C20H14CuO10 (P-1): calculated and measured properties

Volume
- calculated, r2SCAN+rVV10: 9.1 Å³/atom
- measured: 9.48 Å³/atom (293 K, diffraction)